How well do first-principles methods describe gamma-BaAlF5?

Volume: calculated: r2SCAN+rVV10 13.11 Å³/atom; r²SCAN 13.4 Å³/atom | measured: 13.47 Å³/atom (diffraction)